Crystal & Space group & System & Functional & Remark & Theoretical energy gap [eV] & measured \\
\hline
ordered MgPbS$_{0.5}$Se$_{1.5}$ & P3m1 & - & PBEsol+D3(BJ) & - & 1.39 & - \\
LaPbSbO6 & P312 & at 10 GPa & DD-r²SCANH & - & 5.03 & - \\
aluminium monoxycarbide & I$\bar{4}$2d & +2% uniaxial strain along [100] & HSE & - & 2.83 & - \\
stannite copper manganese tin selenide & - & +2% biaxial strain in the (001) plane, other dimensions held & HSE & doubtful & 0.68 & unstrained Cu2MnSnSe4 (kesterite, I-4): band gap 0.88 eV (direct) \\
TiMoS$_4$ & R3m & -1.6% uniaxial strain along [1-100] & HSE06+D3(BJ) & - & 0.00 & - \\
ordered In$_{0.5}$Al$_{0.5}$BN$_2$ & Pmm2 & - & GGA-PBEsol & - & 2.14 & - \\
SrSnN$_2$ & I$\bar{4}$2d & - & RS-DDH & - & 2.33 & - \\
ordered In$_{0.4}$Ga$_{0.6}$As$_{0.2}$Sb$_{0.8}$ & Imm2 & - & HSE & - & 0.28 & - \\
ordered PbSe$_{0.5}$Te$_{0.5}$ & R$\bar{3}$m & +3% biaxial strain in the (0001) plane, other dimensions held & HISS+SOC & - & 0.28 & unstrained PbSe0.5Te0.5 (alloy, Fm-3m): band gap 0.3 eV (300 K, optical gap) \\
Fe2CoPt6Ni3 & C2/m & - & r²SCAN & - & 0.00 & - \\
Cs$_6$B$_2$S$_5$O & Pm & - & HSE & - & 2.52 & - \\
B3PAsSb & Cm & -1.6% uniaxial strain along [100] & HSE & - & 1.35 & - \\
NaIn$_2$Br$_3$ & Immm & - & DFT-LDA & - & 1.46 & - \\
MgSc$_2$GeO$_6$ & R3 & on the lattice of MgSc2SnO6 & evGW0@r²SCAN & - & 6.29 & - \\
Cs$_4$AuCuAs$_2$ & C2/m & -1.5% uniaxial strain along [100] & HSE & - & 1.61 & - \\
delafossite silver aluminum oxide & R$\bar{3}$m & -0.8% biaxial strain in the (0001) plane & HSE & - & 2.82 & unstrained AgAlO2 (3-layer polytype, R-3m): band gap 3.2 eV (powder, diffuse reflectance) \\
ordered Sn$_{0.5}$Ge$_{0.5}$Se$_{0.5}$Te$_{0.5}$ & P4mm & at 4.5 GPa & DFT-LDA & - & 0.00 & - \\
Sr$_2$MgAl & R3m & on the lattice of Sr2MgZn & HSE & - & 0.00 & - \\
Cu$_2$IrGa & P4/mmm & - & optB88-vdW & - & 0.00 & - \\
TiCr2CN2 & P3m1 & - & GGA-PBEsol & - & 0.00 & - \\
monoclinic Hg₆SeSTe₄ & C2, monoclinic & - & DSH & - & 1.65 & - \\
SrMg$_2$PtPb & I4mm & - & r²SCAN & - & 0.00 & - \\
V$_4$CN$_3$ & P2/m & on the lattice of Nb4CN3 & r²SCAN & - & 0.00 & - \\
Pt$_5$Li & P4/mmm & - & HSEsol & - & 0.00 & - \\
MgZrZn & P4/nmm & +1.2% biaxial strain in the (001) plane & r²SCAN & - & 0.00 & - \\
ordered InP$_{0.2}$As$_{0.4}$Sb$_{0.4}$ & Imm2 & +2.4% shear strain between [100] and [001] & HSE & - & 0.28 & - \\
Cs2BaSrBi2 & P-4m2 & - & PBE0+SOC & - & 1.32 & - \\
Cu$_2$CdSiSeTe$_3$ & Cm & -3% uniaxial strain along [100] & TASK & - & 1.24 & - \\
ordered Sc$_{0.5}$In$_{0.5}$N & R3m & -0.5% biaxial strain in the (0001) plane & LMBJ & - & 2.34 & - \\
AuAs & P4/nmm & - & HSE & - & 0.00 & - \\
Mg2Zn3S5 & R3m & +2.25% shear strain between [1-100] and [11-20] & HSE & - & 3.46 & - \\
K$_2$PtS$_2$ & Cmc2$_1$ & at 1 GPa & HSE & - & 2.47 & - \\